YHfB4 (space group P6/mmm) was studied in r²SCAN, where its DOS within ~0.2 eV of EF equals 0.209 states/eV per atom, its unscreened plasma energy averaged over polarisation directions equals 5.513 eV, its ωp (basal plane) equals 5.744 eV, its intraband plasma energy for polarisation parallel to the c axis equals 5.021 eV, its directionally averaged resistivity–mean free path product equals 12.76 10⁻¹⁶ Ω m² and its in-plane ρλ product equals 11.71 10⁻¹⁶ Ω m².

RbFeO3 (space group R-3m) was studied in r²SCAN, where its density equals 4.580 g cm⁻³, its average nearest-neighbor distance ⟨dNN⟩ equals 2.025 Å, its a-axis lattice constant equals 5.049 Å, its length of lattice vector c equals 18.65 Å and its average nearest-neighbor distance around Fe (CN = 6) equals 1.831 Å.

Mo2WRh5 (space group Amm2) was studied in LDA (remark: doubtful: it includes the strain energy of another functional's geometry), where its energy of mixing ΔE_mix (reference states: Mo3Rh5 and W3Rh5, both in space group Amm2) equals -5.897 meV atom⁻¹.

TaMoZnPt (space group Pmmm) was studied in r²SCAN, where its DOS within ~0.2 eV of EF equals 0.713 states/eV per atom, its avg. Fermi velocity vF equals 4.071 10⁵ m/s, its unscreened plasma energy averaged over polarisation directions equals 5.232 eV and its directionally averaged resistivity–mean free path product equals 9.445 10⁻¹⁶ Ω m².

Within HSE, CdZn2S2Se (space group C222) (+1.5% biaxial strain in the (001) plane) is found to have an average volume per atom of 21 Å^3/atom.

NaLi2TaO4 (space group C2/m) was studied in r2SCAN+D3(BJ)-ATM, where its static dielectric constant κ equals 37.

SrZrSeO6 (space group P312) (on the lattice of SrZrTeO6) was studied in HSE12s, where its calculated minimum direct band gap equals 3.845 eV.

Within rev-vdW-DF2, PdNi2ZnCd2 (space group I4mm) is found to have a calculated band gap of 0.0 eV.

Within GGA-PBEsol, Ag2TiSe3 (space group Imm2) is found to have a formation energy from the elements of -0.5 eV per atom.

Rh3Mg2In (space group P4/mmm) was studied in r2SCAN+D3(BJ), where its average volume per atom equals 15 Å^3/atom.

Within optB86b-vdW, WAgPtNi (space group I-4m2) (on the lattice of WRhPtNi) is found to have a DOS within ~0.2 eV of EF of 0.870 states/eV per atom, an avg. Fermi velocity vF of 2.537 10⁵ m/s and a largest single-site spin moment (m_max) of 0.000 μ_B.

Within HSE, RbHg2InSe4 (space group I222) is found to have a calculated band gap of 2.4 eV.

NbIr (space group P2/m) was studied in r²SCAN, where its average volume per atom equals 16 Å^3/atom. Measurements on NbIr (P4/mmm) find a volume of 15.67 Å³/atom (diffraction).

TaPd (space group P4/nmm) was studied in HSE, where its average volume per atom equals 16 Å^3/atom.

Within GGA-PBEsol, Ni6AlAs (space group P4/mmm) (remark: without LO-TO splitting) is found to have a top zone-centre optical mode of 341 cm⁻¹.

Within PET-OMat-S (machine-learned potential), B2PSb (space group R3m) (+1.5% biaxial strain in the (0001) plane) is found to have a lattice thermal conductivity at 300 K, averaged over x, y and z of 111.7 W/m·K, a κ_lat ⊥ c at 300 K of 112.7 W/m·K, a lattice thermal conductivity in the c direction at 300 K of 109.7 W/m·K and a mean κ_lat of the monoisotopic crystal at T = 300 K of 124.6 W/m·K.